With HSE, we obtain for ordered CdSe0.5Te0.5 in P3m1 a calculated band gap of 1.12 eV.

With CHGNet 0.3.0 (machine-learned potential), we obtain for CrNaSSe (11-20) in R3m (thickness t = 3.7 Å) a surface energy of 0.24 J/m2.

Calculations on ordered NiGe0.5Si0.5 (100) in P21 (thickness t = 4.5 Å) with RPBE yield a density of states within about 0.2 eV of the Fermi level of 0.411 states/eV per atom.

With GGA-PBEsol, we obtain for a thin (0001)-oriented layer of HfSn2 (with a thickness of about 13 Å) a density of states within about 0.2 eV of the Fermi level of 0.615 states/eV per atom.

Calculations on the (110) surface of Al3Sb2P in Cmc21 (12.5 Å film) with MACE-MPA-0 (machine-learned potential) yield a surface energy of 0.56 J/m2.

Calculations on a neutral Ge-on-Sn antisite in Sn2GeSi3N8 in C2 (28-atom cell, from the pure elements) with GGA-PBEsol (remark: doubtful: it includes the strain energy of another functional's geometry) yield a defect formation energy of -0.48 eV.

With GGA-PBEsol, we obtain for GaIn3PSb3 in Amm2 a volume of 30.7 Å³/atom.

Calculations on AlInO3 (11-20) in R3c (thickness t = 10.3 Å) with PBE+D3 yield an ionization energy of 6.60 eV.

Calculations on a neutral Ca-on-Cu antisite in CaCuF4 in I4/mcm (24-atom cell) with LDA yield a net spin moment of the cell of 3 μB and a largest spin moment on one atom of 0.655 μB.

With GGA-PBE, we obtain for Mg4GeSiO8 in P3m1 a lattice constant a of 6.045 Å and a lattice constant c of 4.909 Å.

With optB88-vdW, we obtain for Li3PdPt6 in Pm a density of states within about 0.4 eV of the Fermi level of 0.690 states/eV per atom.

Calculations on AlGaS3 (001) in C2/m (thickness t = 6.8 Å) with AM05 yield an ionization energy of 6.38 eV.

Measurements on W (Im-3m) find a mean surface energy of 2.9 J/m². With SevenNet-l3i5 (machine-learned potential), we obtain for the (110) surface of W in Im-3m (9.0 Å film) a surface energy of 3.24 J/m2.

Calculations on the neutral N self-interstitial in N8SiTi5 in I-4 (simulation box of 28 atoms) with r²SCAN (remark: doubtful) yield a net spin moment of the cell of 1 μB.

With r²SCAN, we obtain for ReMoWO9 in P3m1 a volume of 13.6 Å³/atom.

Calculations on In4Sb3P in P-43m with GGA-PBEsol (remark: doubtful) yield a highest zone-centre vibration of the computed cell of 269.3 cm⁻¹.

With r²SCAN, we obtain for the neutral As vacancy in AsGa3N2 in Cmc21 (36-atom supercell, referenced to the pure elements) a defect formation energy of 3.50 eV.

With GGA-PBE, we obtain for AuBr3Rb (010) in C2/m (thickness t = 11.2 Å) a calculated smallest direct gap of 0.984 eV.

With GGA-PBEsol, we obtain for Sn-site Ga (6-fold site) in Ge2N8SiSn3 in C2/m (1 out of 6) a lattice constant a of 10.41 Å, a lattice constant b of 6.013 Å, a lattice constant c of 6.038 Å, a mean distance from the doped site to its 6 nearest neighbours of 2.061 Å and a change in volume per atom of -1.937 %.

With LDA, we obtain for Sn2Pb2P2BrCl in P2/m a volume of 26.1 Å³/atom.

When Fe (Im-3m) is measured, the mean surface energy is 1.95 J/m². With r²SCAN, we obtain for hcp Fe (0001) (thickness t = 9.5 Å) (remark: doubtful: it includes the strain energy of another functional's geometry) a surface energy of 3.15 J/m2.

Calculations on hcp Hf in P63/mmc with GGA-PBEsol yield a density of states within about 0.4 eV of the Fermi level of 0.889 states/eV per atom.

Calculations on a neutral H interstitial in Y3Au2 in P4/mbm (30-atom cell, Au-rich) with r²SCAN (remark: doubtful: it includes the strain energy of another functional's geometry) yield a defect formation energy of -0.91 eV.

With rev-vdW-DF2, we obtain for AuLiSn2 (10-10) in P-3m1 (thickness t = 7.5 Å) a work function of 3.65 eV.

With GGA-PBE, we obtain for a neutral As-on-Ga antisite in InGaSbAs in P3m1 (36-atom cell) (remark: doubtful) a net spin moment of the cell of 0.229 μB and a largest spin moment on one atom of 0.016 μB.

Experiment gives W0.5Mo0.5Se2 (monolayer, P63/mmc) an optical gap of 1.57 eV (monolayer, 300 K, photoluminescence). With GGA-PBEsol, we obtain for ordered W0.5Mo0.5Se2 in P-6m2 a calculated widest gap near the Fermi level of 0.854 eV and a calculated gap between filled and empty levels of 0.854 eV.

In the lab, C (Fd-3m) shows a volume of 5.67 Å³/atom (313 K, diffraction). With vdW-DF-cx, we obtain for C in R-3m a volume of 8.8 Å³/atom.

With PET-OMAD-S (machine-learned potential), we obtain for the (11-20) surface of WC-type NbN in P-6m2 (8.8 Å film) a surface energy of 2.82 J/m2.

Calculations on the neutral W vacancy (site 1 of 2) in Se8TaW3 in P-6m2 (36-atom supercell, referenced to the pure elements) with rev-vdW-DF2 (remark: doubtful: it includes the strain energy of another functional's geometry) yield a defect formation energy of 4.63 eV.

Calculations on AlAs2Ga2P (100) in I-4m2 (thickness t = 4.0 Å) with GGA-PBEsol yield an ionization energy of 5.43 eV.

Calculations on Ge2SiSn3 in Imm2 with GFN1-xTB (tight binding) yield a shear modulus (Hill average) of 20.35 GPa, a Young's modulus (Hill average) of 55.31 GPa, a highest zone-centre vibration of the computed cell of 346.0 cm⁻¹, an energy of mixing from SnGe and SnSi in the I-4m2 structure of -23.80 meV/atom, a Poisson's ratio (Hill average) of 0.359 and a Vickers hardness (empirical estimate) of 3.073 GPa.

With PBE+D3(BJ), we obtain for a two-dimensional crystal of BrIS2Sb2 in Pmn21 (layer number N = 1) an energy of formation of -0.48 eV/atom.